{"formula": "KBa2O6I", "sg": "R-3", "xc": "HSE06", "calculated largest eigenvalue gap in the neighborhood of the Fermi level [eV]": 4.886, "calculated HOMO-LUMO gap [eV]": 4.886}
{"formula": "Mg2CuGaS4", "sg": "I-42m", "xc": "HISS", "calculated largest eigenvalue gap in the neighborhood of the Fermi level [eV]": 3.673, "calculated HOMO-LUMO gap [eV]": 3.673}
{"formula": "In2Ga3Al3N8", "sg": "R3m", "xc": "CAM-B3LYP", "remark": "doubtful: the result may have an error that comes from the set-up or the analysis", "calculated largest eigenvalue gap in the neighborhood of the Fermi level [eV]": 8.713, "calculated HOMO-LUMO gap [eV]": 8.713}
{"formula": "La2ZnCrO6", "sg": "R-3", "xc": "HSE06", "remark": "doubtful", "calculated largest eigenvalue gap in the neighborhood of the Fermi level [eV]": 2.507}
{"formula": "orthorhombic ZnSiN2", "sg": "Pna21", "case": "Pt substituting for Zn, 1 in 8", "xc": "GGA-PBEsol", "remark": "doubtful", "calculated largest eigenvalue gap in the neighborhood of the Fermi level [eV]": 1.068}
{"formula": "Ge4Si", "sg": "Cm", "case": "tin atom occupying a silicon lattice site (Sn_Si) (site 2 of 2), on 1 of 6 sublattice sites", "xc": "PBEsol+D3(BJ)", "calculated largest eigenvalue gap in the neighborhood of the Fermi level [eV]": 0.321, "calculated HOMO-LUMO gap [eV]": 0.321, "experimental value": "undoped Ge0.8Si0.2 (diamond, random alloy, Fd-3m): band gap = 0.85 eV (300 K)"}
{"formula": "2H-tungsten(IV) sulfide", "xc": "DD-RSH-CAM", "calculated largest eigenvalue gap in the neighborhood of the Fermi level [eV]": 1.563, "calculated HOMO-LUMO gap [eV]": 1.563, "experimental value": "band gap = 1.4 eV (2H, bulk, indirect)"}
{"formula": "zirconium(IV) oxide", "sg": "Pca21", "xc": "HSE06", "calculated largest eigenvalue gap in the neighborhood of the Fermi level [eV]": 5.561, "calculated HOMO-LUMO gap [eV]": 5.561, "experimental value": "ZrO2 (phase not stated): band gap = 5.8 eV (gate oxide)"}
{"formula": "ScGa3Al3N7", "sg": "Cm", "xc": "HSE06", "calculated largest eigenvalue gap in the neighborhood of the Fermi level [eV]": 4.015, "calculated HOMO-LUMO gap [eV]": 4.015}
{"formula": "Sr2ZrMnO6", "sg": "Fm-3m", "case": "sulfur atom occupying an oxygen lattice site (S_O), on 1 of 24 sublattice sites", "xc": "GGA-PBEsol", "remark": "not the ground state", "calculated largest eigenvalue gap in the neighborhood of the Fermi level [eV]": 1.031, "calculated HOMO-LUMO gap [eV]": 1.031}
{"formula": "potassium monophosphide", "sg": "P212121", "case": "silicon atom occupying a phosphorus lattice site (Si_P) (6-fold site), on 1 of 16 sublattice sites", "xc": "DD-r2SCANH", "calculated largest eigenvalue gap in the neighborhood of the Fermi level [eV]": 1.417, "calculated HOMO-LUMO gap [eV]": 1.417, "net spin magnetization integrated over the cell [μB]": 1, "maximum spin magnetic moment on a single atom [μB]": 0.218}
{"formula": "CsAuZnSe2", "sg": "C2/m", "case": "neutral vacant zinc site (Va_Zn), 30-atom supercell", "xc": "HSE06", "calculated largest eigenvalue gap in the neighborhood of the Fermi level [eV]": 2.427, "calculated HOMO-LUMO gap [eV]": 0.054, "net spin magnetization integrated over the cell [μB]": 2, "maximum spin magnetic moment on a single atom [μB]": 0.255}
{"formula": "CdInGaO4", "sg": "Cm", "case": "silver atom occupying a cadmium lattice site (Ag_Cd), on 1 of 4 sublattice sites", "xc": "HISS", "calculated largest eigenvalue gap in the neighborhood of the Fermi level [eV]": 2.597, "calculated HOMO-LUMO gap [eV]": 2.597, "net spin magnetization integrated over the cell [μB]": 1, "maximum spin magnetic moment on a single atom [μB]": 0.586}
{"formula": "In2Ga2P3As", "sg": "Amm2", "case": "neutral vacant gallium site (Va_Ga) (next to 4 P), 32-atom supercell", "xc": "HSE06", "remark": "doubtful: the k-mesh, or the interpolation on it, may be too coarse", "calculated largest eigenvalue gap in the neighborhood of the Fermi level [eV]": 1.284}
{"formula": "Pb2SSe", "sg": "P4/mmm", "case": "neutral selenium-on-sulfur antisite defect (Se_S), 32-atom supercell", "xc": "HSE06", "calculated largest eigenvalue gap in the neighborhood of the Fermi level [eV]": 0.742, "calculated HOMO-LUMO gap [eV]": 0.742, "experimental value": "undoped PbS0.5Se0.5 (alloy, Fm-3m): band gap = 0.33 eV (300 K)"}
{"formula": "MgCoF5", "sg": "C2/c", "case": "gold atom occupying a magnesium lattice site (Au_Mg), on 1 of 8 sublattice sites", "xc": "HSE06", "remark": "not the ground state; doubtful: the run may have ended in a false, metastable or unconverged electronic or spin state", "calculated largest eigenvalue gap in the neighborhood of the Fermi level [eV]": 1.679, "calculated HOMO-LUMO gap [eV]": 1.679, "net spin magnetization integrated over the cell [μB]": 27, "maximum spin magnetic moment on a single atom [μB]": 3.329}
{"formula": "defect chalcopyrite zinc selenogallate", "case": "cadmium atom occupying a zinc lattice site (Cd_Zn), on 1 of 5 sublattice sites", "xc": "DD-RSH-CAM", "calculated largest eigenvalue gap in the neighborhood of the Fermi level [eV]": 2.836, "calculated HOMO-LUMO gap [eV]": 2.836, "experimental value": "undoped ZnGa2Se4 (defect chalcopyrite, I-4): band gap = 2.2 eV (298 K, approximate)"}
{"formula": "ScInSe2", "sg": "R-3m", "case": "neutral vacant scandium site (Va_Sc), 28-atom supercell", "xc": "HSE06", "calculated largest eigenvalue gap in the neighborhood of the Fermi level [eV]": 0.608, "calculated HOMO-LUMO gap [eV]": 0.000}
{"formula": "ScCrS3", "sg": "R-3", "case": "neutral Sc vacancy, 30-atom cell", "xc": "DSH", "calculated largest eigenvalue gap in the neighborhood of the Fermi level [eV]": 1.331, "net spin magnetization integrated over the cell [μB]": 15, "maximum spin magnetic moment on a single atom [μB]": 3.208}
{"formula": "Ba2TlNbO6", "sg": "I4/m", "xc": "HSE06", "calculated largest eigenvalue gap in the neighborhood of the Fermi level [eV]": 3.636, "calculated HOMO-LUMO gap [eV]": 3.636}
{"formula": "RbGaP", "sg": "C2/m", "case": "neutral vacant gallium site (Va_Ga), 36-atom supercell", "xc": "HSE06", "calculated largest eigenvalue gap in the neighborhood of the Fermi level [eV]": 0.683, "calculated HOMO-LUMO gap [eV]": 0.000}
{"formula": "W3MoS2Se6", "sg": "Cm", "case": "neutral sulfur-on-tungsten antisite defect (S_W) (next to 6 Se), 24-atom supercell", "xc": "GGA-PBEsol", "calculated largest eigenvalue gap in the neighborhood of the Fermi level [eV]": 0.307, "calculated HOMO-LUMO gap [eV]": 0.000}
{"formula": "Zn3Ta2O8", "sg": "C2/c", "case": "gallium atom occupying a zinc lattice site (Ga_Zn) (site 2 of 2), on 1 of 6 sublattice sites", "xc": "GGA-PBEsol", "calculated largest eigenvalue gap in the neighborhood of the Fermi level [eV]": 3.291, "calculated HOMO-LUMO gap [eV]": 0.000, "experimental value": "undoped Zn3Ta2O8 (C2/c): band gap = 4.5 eV (powder, UV-Vis diffuse reflectance)"}
{"formula": "YCd2BiO6", "sg": "R3", "case": "neutral vacant cadmium site (Va_Cd) (site 1 of 2), 40-atom supercell", "xc": "M05-2X", "calculated largest eigenvalue gap in the neighborhood of the Fermi level [eV]": 2.846, "calculated HOMO-LUMO gap [eV]": 1.278, "net spin magnetization integrated over the cell [μB]": 2, "maximum spin magnetic moment on a single atom [μB]": 0.376}
{"formula": "Cd8S3Se3Te2", "sg": "Pm", "case": "neutral selenium-on-sulfur antisite defect (Se_S) (site 2 of 2), 32-atom supercell", "xc": "r²SCAN", "calculated largest eigenvalue gap in the neighborhood of the Fermi level [eV]": 0.884, "calculated HOMO-LUMO gap [eV]": 0.884}
{"formula": "GaAl4BP6", "sg": "P1", "case": "cadmium atom occupying an aluminum lattice site (Cd_Al) (site 2 of 4), on 1 of 8 sublattice sites", "xc": "HSE06", "calculated largest eigenvalue gap in the neighborhood of the Fermi level [eV]": 1.386, "calculated HOMO-LUMO gap [eV]": 0.000}
{"formula": "InAl3P3As", "sg": "C2", "case": "neutral vacant indium site (Va_In), 48-atom supercell", "xc": "LDA", "calculated largest eigenvalue gap in the neighborhood of the Fermi level [eV]": 0.506, "calculated HOMO-LUMO gap [eV]": 0.000}
{"formula": "Al7P2As5", "sg": "I-4m2", "xc": "HSE06", "calculated largest eigenvalue gap in the neighborhood of the Fermi level [eV]": 2.081, "calculated HOMO-LUMO gap [eV]": 2.081}
{"formula": "InGa2BP4", "sg": "R3m", "xc": "HSE06", "calculated largest eigenvalue gap in the neighborhood of the Fermi level [eV]": 0.880, "calculated HOMO-LUMO gap [eV]": 0.880}
{"formula": "LiLuNiGe", "sg": "F-43m", "case": "sodium atom occupying a lithium lattice site (Na_Li), on 1 of 8 sublattice sites", "xc": "HSE06", "remark": "doubtful", "calculated largest eigenvalue gap in the neighborhood of the Fermi level [eV]": 0.719}
{"formula": "SrBPO5", "sg": "P31", "xc": "r²SCAN", "calculated largest eigenvalue gap in the neighborhood of the Fermi level [eV]": 6.283, "calculated HOMO-LUMO gap [eV]": 6.283}
{"formula": "Ba2Bi2S5", "sg": "C2/m", "case": "neutral vacant sulfur site (Va_S) (site 2 of 3), 36-atom supercell", "xc": "HSE06", "calculated largest eigenvalue gap in the neighborhood of the Fermi level [eV]": 1.074, "calculated HOMO-LUMO gap [eV]": 1.074}